## potassium nickel oxide K7Ni2O8 (space group P1, No. 1)
DFT (r2SCAN) results
volume per atom: 19.4 Å^3/atom

## tungsten beryllium carbide W2Be2C3 (space group P-6m2, No. 187)
DFT (r2SCAN) results
ΔEf: -0.21 eV/atom

## copper sulfide CuS2 (space group P4_2/mnm, No. 136)
DFT (r2SCAN) results
ρ: 3.16 g/cc
energy above the lowest-energy combination of other phases: 62 meV/atom
atomisation energy per atom: 3.40 eV/atom
D(EF): 0.14 per eV per atom
experiment: CuS2 (pyrite type, Pa-3): density = 4.24 g/cm³

## La2AgAl intermetallic (space group P4/mmm, No. 123)
DFT (r2SCAN) results
ΔEf: -0.33 eV/atom

## cesium platinum bromide Cs2PtBr6 (space group Fm-3m, No. 225)
DFT (PBE) results
net spin moment: 0.00 μB per atom

## europium nickel hydride EuNi5H3 (space group P6mm, No. 183)
DFT (r2SCAN) results
ΔEf: -0.12 eV/atom

## CsMnCl2F (space group R3m, No. 160)
r²SCAN+rVV10 results
computed electronic band gap: 3.15 eV

## BeBrF (space group P-62m)
r²SCAN+rVV10 results
net spin moment: 0.00 μB per atom

## Zr2Ir2PbBi intermetallic (space group P-4m2, No. 115)
DFT (r2SCAN) results
ρ: 12.18 g/cc
energy above the lowest-energy combination of other phases: 58 meV/atom
atomisation energy per atom: 5.78 eV/atom
D(EF): 0.96 per eV per atom

## Hf2Co7 (space group Fmmm)
DFT (r2SCAN) results
ρ: 11.06 g/cc
energy above the lowest-energy combination of other phases: 23 meV/atom
atomisation energy per atom: 5.29 eV/atom
D(EF): 0.93 per eV per atom

## Ag2PdCl4 (space group Cmce)
r²SCAN+rVV10 results
volume per atom: 22.8 Å^3/atom
experiment: volume = 23.43 Å³/atom (diffraction)

## cadmium manganese chromium oxide Cd2Mn3CrO8 (space group R-3, No. 148)
DFT (r2SCAN) results
ρ: 5.78 g/cc
energy above the lowest-energy combination of other phases: 13 meV/atom
atomisation energy per atom: 4.64 eV/atom

## lutetium vanadium cobalt antimonide LuVCo2Sb2 (space group R3m, No. 160)
DFT (LDA) results
volume per atom: 17.0 Å^3/atom

## lanthanum copper tin oxide La2CuSnO6 (space group P2_1/c, No. 14)
DFT (r2SCAN) results
ρ: 7.03 g/cc
atomisation energy per atom: 5.81 eV/atom

## spinel CdCr2S4
r²SCAN+rVV10 results
ΔEf: -1.02 eV/atom

## K2CdSiS4 (space group C2, No. 5)
HSEsol results
computed smallest valence-to-conduction band separation at the same k-point: 3.86 eV
ρ: 2.65 g/cc
energy above the lowest-energy combination of other phases: 47 meV/atom

## MgVICl3 (space group P2/m, No. 10)
r²SCAN+U results
volume per atom: 26.0 Å^3/atom

## lanthanum iron phosphide LaFe4P12 (space group Im-3, No. 204)
DFT (r2SCAN) results
ρ: 5.13 g/cc
energy above the lowest-energy combination of other phases: -3 meV/atom
atomisation energy per atom: 4.28 eV/atom
D(EF): 0.41 per eV per atom
experiment: density = 5.08 g/cm³ (X-ray density, X-ray diffraction)

## NH2Cl (space group Cmc2_1, No. 36)
r²SCAN+D4 results
ΔEf: -0.11 eV/atom

## barium chromium fluoride BaCr2F6 (space group I4_122, No. 98)
r²SCAN+U results
net spin moment: 0.00 μB per atom

## CsBF4 (space group I41/amd)
DFT (r2SCAN) results
ΔEf: -3.25 eV/atom
experiment: CsBF4 (Pnma): formation enthalpy = -1887.8 kJ/mol (298 K)

## Pd2Se3S (space group P2_1, No. 4)
hybrid DFT (HSE06) results
computed smallest valence-to-conduction band separation at the same k-point: 1.37 eV

## Na2LiBe2F7 (space group P-421m)
DD-r²SCANH results
computed electronic band gap: 13.99 eV

## NaAu3Te2 (space group P-3m1)
hybrid DFT (HSE06) results
computed electronic band gap: 1.27 eV